Simulation summary

1. Si₃GeSn₂ (space group #119), (001) in-plane biaxial strain of +1%: r²SCANh theoretical direct band gap 0.774 eV
2. ScIn₃Ga₂N₆ (space group #156): mBJ theoretical VBM–CBM gap 1.81 eV
3. barium yttrium tantalate (Ba₂YTaO₆) (space group #12): r2SCAN atomic volume 15.1 A^3/atom
4. Mg2Al2Se5 (space group P-3m1): TM (remark: doubtful: it includes the strain energy of another functional's geometry) heat of formation -1.03 eV atom⁻¹
5. Sc₂Pd₃Pt (space group #166): PBEsol theoretical VBM–CBM gap 0.00 eV
6. Tl₃SCl (space group #12): r²SCAN+rVV10 effective mass of electrons 0.39 m_0
7. Cu₂STe (space group #160): PET-MAD-S 1.6 (machine-learned potential) heat of formation -0.17 eV atom⁻¹
8. Cs3ZnF6 (space group P-1): r2SCAN (remark: without LO-TO splitting) highest-frequency Γ mode without LO–TO splitting 432 1/cm
9. Sr₂ScSbO₆ (space group #87), +1.6% biaxial strain in (110), no Poisson relaxation: PBEsol (remark: without LO-TO splitting) highest-frequency Γ mode without LO–TO splitting 733 1/cm
10. silicon phosphide (SiP) (space group #164), (0001) in-plane biaxial strain of +2%: r²SCAN+D3(BJ) strain perpendicular to the (0001) plane -1.884 %
11. BaSrZr₂O₆ (space group #44): HISS (remark: without LO-TO splitting) highest-frequency Γ mode without LO–TO splitting 829 1/cm
12. full-Heusler MnCo₂Sn, (001) in-plane biaxial strain of -3%: PBEsol+SOC net magnetization 1.25 μB/atom; vs experiment: MnCo2Sn (Fm-3m): net moment 1.26 μB/atom (at 5 K, by SQUID magnetometry, on a polycrystal)
13. SrAuSb (space group P-6m2), +1.6% uniaxial strain along [11-20], other dimensions held: PBEsol (remark: without LO-TO splitting) highest-frequency Γ mode without LO–TO splitting 151 1/cm
14. InBr₂Cl (space group #1): HSE06+D3(BJ) heat of formation -1.22 eV atom⁻¹
15. LuIr (space group #194), [0001] axis strained uniaxially by -1.2%: HSE06 atomic volume 21.5 A^3/atom; vs experiment: unstrained LuIr (Pm-3m): volume 18.50 Å³/atom (diffraction)
16. Ag₂Pt₅ (space group #139): r²SCAN+SOC theoretical VBM–CBM gap 0.00 eV
17. VS2 (space group P63mc): LDA (remark: not the ground state; doubtful) atomic volume 15.8 A^3/atom
18. MoWSe₆ (space group #85): r2SCAN heat of formation -0.21 eV atom⁻¹
19. TaRu₂Cu (space group #119): r2SCAN (remark: doubtful) ρab (phonon-limited, 300 K) 84.72 uOhm cm, c-axis electron-phonon resistivity at 300 K 108.2 uOhm cm, λe-ph 1.291, conduction-electron mean free path at 300 K 1.462 nm
20. Y₂IrSi (space group #38), [001] axis strained uniaxially by +2%: HISS density of states within about 0.2 eV of the Fermi energy 0.419 states/eV per atom, average Fermi velocity 4.141 10⁵ m/s, strain energy 2.306 meV/atom, longitudinal stress in uniaxial tension (+) or compression (−) 1.708 GPa
21. CdGa₂Se₃Te (space group #1): r2SCAN effective mass of electrons 0.16 m_0
22. Rb₄SeTe (space group #166), (112̄0) in-plane biaxial strain of -2.4%: vdW-DF3-opt1 theoretical VBM–CBM gap 1.71 eV
23. BC8 silicon: spline MEAM (force field) atomic volume 17.2 A^3/atom; vs experiment: volume 18.26 Å³/atom (diffraction)
24. TiGeO₄ (space group #119), (110) in-plane biaxial strain of -2.4%: SevenNet-l3i5 (machine-learned potential) atomic volume 11.1 A^3/atom